Within r2SCAN meta-GGA, MoPd12 (Im-3) is found to have an incompressibility of 174 GPa.
Within DFT-LDA, SnAu2InBi (P3m1) (remark: doubtful: it includes the strain energy of another functional's geometry) is found to have a formation energy per atom of 0.12 eV atom⁻¹.
Within WC, L12 TiPt3 (-3% uniaxial strain along [110], other dimensions held) (remark: doubtful) is found to have an electronic density of states near the Fermi level (within about 0.2 eV) of 0.474 states/eV per atom and a mean carrier speed at the Fermi energy of 2.475 10⁵ m/s.
Within optPBE-vdW, Be4OsGe (F-43m) is found to have a frequency of the lowest Γ-point optical mode (negative values denote imaginary frequencies) of 163.4 1/cm.
Within rev-vdW-DF2, rhombohedral Ge4Sb2Te7 is found to have a calculated smallest direct gap of 0.307 eV.
C14H8S2 (P21/c) was studied in GW (G0W0@PBEsol), where its calculated E_gap equals 4.27 eV. As measured, it has an optical gap of 3.25 eV (powder, absorption edge in diffuse reflectance).
C4H4Cl2 (P-1) was studied in r²SCAN+D3(BJ), where its average volume per atom equals 13.1 Å³/atom.
Within DFT (PBEsol), Li4Sr4Bi3Sb (I4mm) (+1.5% uniaxial strain along [100], other dimensions held) is found to have a hole effective mass mh* harmonically averaged over directions of 0.180 mₑ, an E_strained − E_unstrained of 1.342 meV atom⁻¹ and a uniaxial stress (tension positive) of 0.995 GPa.
Ir2AgZn5 (I4/mmm) (+0.5% uniaxial strain along [100]) was studied in r2SCAN meta-GGA, where its c-axis lattice parameter equals 7.379 angstrom, its theoretical density equals 12.08 g/cm³, its mean nearest-neighbour distance equals 2.687 angstrom, its min. Ir–1NN distance equals 2.687 angstrom, its longest Ir bond length in the first coordination shell equals 2.769 angstrom and its strain averaged over the two transverse directions equals -0.170 %.
cubic diamond (C) was studied in PET-OMat-S (machine-learned potential), where its average volume per atom equals 5.7 Å³/atom. When it is measured, the volume is 5.67 Å³/atom (283 K, diffraction).
HfZrMoS6 (P-31m) was studied in rev-vdW-DF2, where its formation energy per atom equals -1.33 eV atom⁻¹.
CuAgAl2S3Te (Cm) was studied in vdW-DF, where its calculated E_gap equals 1.24 eV.
Cr2Ir (Fd-3m) was studied in DFT (PBEsol), where its formation energy per atom equals -0.11 eV atom⁻¹.
Within DFT (PBEsol), BaLaFeNbO6 (Cm) is found to have an average volume per atom of 12.9 Å³/atom.
MnCdNi2 (I4/mmm) was studied in r2SCAN meta-GGA, where its average volume per atom equals 13.4 Å³/atom.
BaAu2Si (P63/mmc) was studied in MACE-MPA-0 (machine-learned potential), where its average volume per atom equals 25.4 Å³/atom.